Simulation summary

| formula | symmetry | system | method | remark | result | measured |
|---|---|---|---|---|---|---|
| orthorhombic ErSnGe | Cmcm | - | DFT (PBEsol) | - | net magnetic moment μ 0.9 μB per atom | - |
| orthorhombic MoPt3 | Pmmm | (110) surface plane, 4.5 Å thick | DFT (PBEsol) | - | density of electronic states g(E) within roughly 0.2 eV on either side of the Fermi level 0.957 states/eV per atom | - |
| Zr2Pd2Cu2GaAl | P-4m2 | neutral Pd-on-Ga antisite, 32-atom cell | DFT (PBEsol) | - | density of electronic states g(E) within roughly 0.4 eV on either side of the Fermi level 0.498 states/eV per atom | - |
| tetragonal Ca2Cu3NiAs4 | P-4m2 | Cu-site Au (Au(Cu)) (4-fold site), 1 of 12 replaced | SevenNet-0 (machine-learned potential) | - | substitutional energy 0.3 eV | - |
| tetragonal Ca2Ir4ZnP3 | P-4m2 | neutral P vacancy (V(P)) (5-fold site), supercell of 30 atoms | HISS | - | density of electronic states g(E) within roughly 0.4 eV on either side of the Fermi level 0.238 states/eV per atom | - |
| Ca5Mg | P-6m2 | (11-20) surface, 7.6 Å film | r2SCAN meta-GGA | - | mean nearest-neighbour (NN) spacing 3.565 Å; slab thickness between the outermost nuclei 5.945 Å; minimum interatomic distance 3.020 Å | - |
| tetragonal Nb2Rh3Zn | P4/mmm | - | SevenNet-l3i5 (machine-learned potential) | without LO-TO splitting | highest Γ-point phonon frequency 225 cm-1 | - |
| monoclinic Ca2MgNi2 | C2/m | - | rev-vdW-DF2 | - | density of electronic states g(E) within roughly 0.4 eV on either side of the Fermi level 0.506 states/eV per atom | - |
| ScNi9In2 | C2/m | - | r2SCAN meta-GGA | - | unit-cell parameter a 8.308 Å; b-axis lattice constant 4.798 Å; c 8.292 Å | - |
| rhombohedral MgTi2C | R3m | (11-20) surface plane, 6.1 Å thick | HSE06 hybrid DFT | - | density of electronic states g(E) within roughly 0.2 eV on either side of the Fermi level 0.471 states/eV per atom | - |
| cubic Mg3ZnO4 | P-43m | Zn-site Cu (Cu(Zn)), 1 of 4 replaced | HSE06 hybrid DFT | doubtful: it includes the strain energy of another functional's geometry | substitutional energy 3.1 eV | - |
| cubic Fe3Si | Fm-3m | - | OFR2 | - | density of electronic states g(E) within roughly 0.4 eV on either side of the Fermi level 0.816 states/eV per atom; spin polarisation of the electronic states near the Fermi level 8.62 %; largest local magnetic moment (spin contribution) 2.498 Bohr magnetons | ordered moment = 1.35 μB (DO3 ordered, for Fe, polarized neutron diffraction) |